## MoNbSe2S2 (P3m1, trigonal), under uniaxial strain of -1.5% in the [1-100] direction
PBE+D3(BJ) results
lattice constant a: 3.253 Å
lattice constant c: 12.32 Å
density: 5.984 g/cm³
mean distance to the nearest neighbour: 2.464 Å
shortest distance from Mo to its first shell of neighbours: 2.405 Å
longest distance from Mo to its first shell of neighbours: 2.540 Å

## cobalt nickel tin sulfide CoNiSnS4 (Cm, monoclinic)
GGA-PBEsol results
lattice constant a: 11.59 Å
lattice constant b: 3.524 Å
lattice constant c: 6.242 Å
density: 4.877 g/cm³
mean distance to the nearest neighbour: 2.236 Å
β of the conventional cell: 103.0 °

## ordered Cd0.5Zn0.5Te (P3m1, trigonal), pressurized to 1.5 GPa
GGA-PBEsol results
lattice constant a: 4.372 Å
lattice constant c: 7.262 Å
density: 5.981 g/cm³
mean distance to the nearest neighbour: 2.653 Å
shortest distance from Cd to its first shell of neighbours: 2.749 Å
longest distance from Cd to its first shell of neighbours: 2.770 Å

## anatase titania, -2.4% (001) biaxial strain
GGA-PBE results
lattice constant a: 3.711 Å
lattice constant c: 10.09 Å
density: 3.818 g/cm³
mean distance to the nearest neighbour: 1.918 Å
shortest distance from Ti to its first shell of neighbours: 1.918 Å
longest distance from Ti to its first shell of neighbours: 2.037 Å
experimental value: unstrained TiO2 (I41/amd): a = 3.777, c = 9.482 Å (powder X-ray diffraction); unstrained TiO2 (anatase, I41/amd): density 3.87 g/cm³ (specific gravity)

## Ni-Ag-Cu-Sn compound Ni3Ag2CuSn2 (Pm, monoclinic)
GGA-PBEsol results
lattice constant a: 5.328 Å
lattice constant b: 4.291 Å
lattice constant c: 5.400 Å
density: 9.937 g/cm³
mean distance to the nearest neighbour: 2.573 Å
β of the conventional cell: 110.3 °

## TaSiCSn (Pmm2, orthorhombic)
r²SCAN results
lattice constant a: 2.977 Å
lattice constant b: 3.108 Å
lattice constant c: 7.300 Å
density: 8.353 g/cm³
mean distance to the nearest neighbour: 2.135 Å
shortest distance from Ta to its first shell of neighbours: 2.702 Å

## Sc2LuAlO6 (P-6m2), at 1.5 GPa
r²SCAN results
lattice constant a: 3.414 Å
lattice constant c: 11.74 Å
density: 5.437 g/cm³
mean distance to the nearest neighbour: 2.002 Å
shortest distance from Al to its first shell of neighbours: 1.794 Å
longest distance from Al to its first shell of neighbours: 1.971 Å

## tungsten
DFT-LDA results
lattice constant a: 3.132 Å
density: 19.88 g/cm³
mean distance to the nearest neighbour: 2.712 Å
experimental value: a = 3.16 Å (bcc, pyrolytic deposit), density 19.3 g/cm³ (bulk)

## GeSi3O8 (C2)
r²SCAN results
lattice constant a: 7.058 Å
lattice constant b: 7.050 Å
lattice constant c: 6.928 Å
density: 2.744 g/cm³
mean distance to the nearest neighbour: 1.626 Å
β of the conventional cell: 90.22 °

## tantalum vanadium sulfide TaVS2 (R-3m, rhombohedral)
GGA-PBEsol results
lattice constant a: 3.049 Å
lattice constant c: 21.26 Å
density: 8.617 g/cm³
mean distance to the nearest neighbour: 2.467 Å

## antimony(III) selenide (Pnma, orthorhombic), -1.5% (100) biaxial strain
PBE+D3(BJ) results
lattice constant a: 11.86 Å
lattice constant b: 3.929 Å
lattice constant c: 11.14 Å
density: 6.145 g/cm³
mean distance to the nearest neighbour: 2.695 Å
shortest distance from Sb to its first shell of neighbours: 2.651 Å
experimental value: Sb2Se3 (Pnma): a = 11.788, b = 3.979, c = 11.635 Å (300 K, powder XRD, on the paper's own axes); unstrained Sb2Se3 (orthorhombic, Pnma): density 5.8 g/cm³

## RhF3 (R-3c)
GGA-PBE results
lattice constant a: 4.998 Å
lattice constant c: 13.77 Å
density: 5.349 g/cm³
mean distance to the nearest neighbour: 2.004 Å
experimental value: a = 4.874, c = 13.579 Å (VF3 type)